Calculated properties

formula, space group, system, functional, rigidity modulus [GPa], Young's modulus (Y) [GPa], lab value
B2 ZrCo, Pm-3m, -, r²SCAN, 68, 173, "shear modulus = 49.2 GPa (polycrystal, 296 K, ultrasonic), Young's modulus = 132 GPa (polycrystal, 296 K, ultrasonic)"
Mo4CdPbB4, I-42m, -, r²SCAN, 93, 234, -
Pt₂AgSi, Pnma, treated as non-magnetic, r²SCAN, 20.6, 59.4, -
pyrite-type rhodium diselenide, -, -, r²SCAN+D3, 58, 152, -
Mg₇Ge₉O₂₄, R3, -, r²SCAN, 88, 228, -
Na₃BiO₃, I4̄3m, -, r²SCAN, 29, 71, -
strontium tellurate, Pbcn, -, r²SCAN, 27, 73, -
CaMg₁₅Ge₁₆AsN₃₁, P1, -, r²SCAN, 86, 216, -
TlSc₂InTe₄, R3̄m, -, r²SCAN+rVV10, 24, 59, -
Co₇GeF₁₆, Pm, -, r²SCAN+U, 23, 62, -
Ag2BeSiSeS3, Pc, -, r²SCAN+rVV10, 22, 61, -
Ba2Th3Sn3C, P63/mcm, -, r²SCAN, 21, 55, -
CsScS2, P3121, -, r²SCAN, 12, 32, -
Ba₅Bi₂S₂, Cmc2₁, -, r²SCAN+rVV10, 13, 34, -
Nb₁₆Al₇C₈P, P6̄m2, -, r²SCAN, 111, 277, -
Cu9Te, P4/nmm, -, r²SCAN, 27, 68, -
ordered ZrSe₁.₅S₁.₅, Pm, -, r²SCAN, 18, 46, -
ScHfTiC2, P-3m1, -, r²SCAN, 98, 239, -
Co₃Ir, P1̄, -, r²SCAN, 99, 263, -
sodium bismuth disulfide, Fdd2, -, r²SCAN, 24, 56, -
GeAs, P-3m1, -, r²SCAN, 40, 94, -
Tl₁₅Sr₁₆AuBr₃₂Cl₁₆, P2, -, r²SCAN+rVV10, 9, 24, -
PbBi30TcSe40S8, P1, -, r²SCAN+rVV10, 17, 42, -
TlHf₄Te₅, P6̄m2, -, r²SCAN+rVV10, 43, 107, -
NbMoAs2S4, P21/c, -, r²SCAN, 24, 58, -
NbPd₂Pt, I4̄m2, -, r²SCAN, 98, 259, -
Sm₃InS₆, Pnnm, -, r²SCAN, 41, 105, -
Ce₃O, P4/nmm, -, GGA-PBEsol, 49, 120, -
Y₂GeTe₄, R3̄m, -, r²SCAN+rVV10, 19, 47, -
As2O3, P21, -, r²SCAN+rVV10, 14, 34, "As2O3 (amorphous): shear modulus = 4.5 GPa, Young's modulus = 11.9 GPa"
Ni13Al2Te5, I4/m, -, r²SCAN, 24, 57, -
Zn₁₁Mn₆Fe₆O₃₂, R3̄m, -, r²SCAN+U, 68, 181, -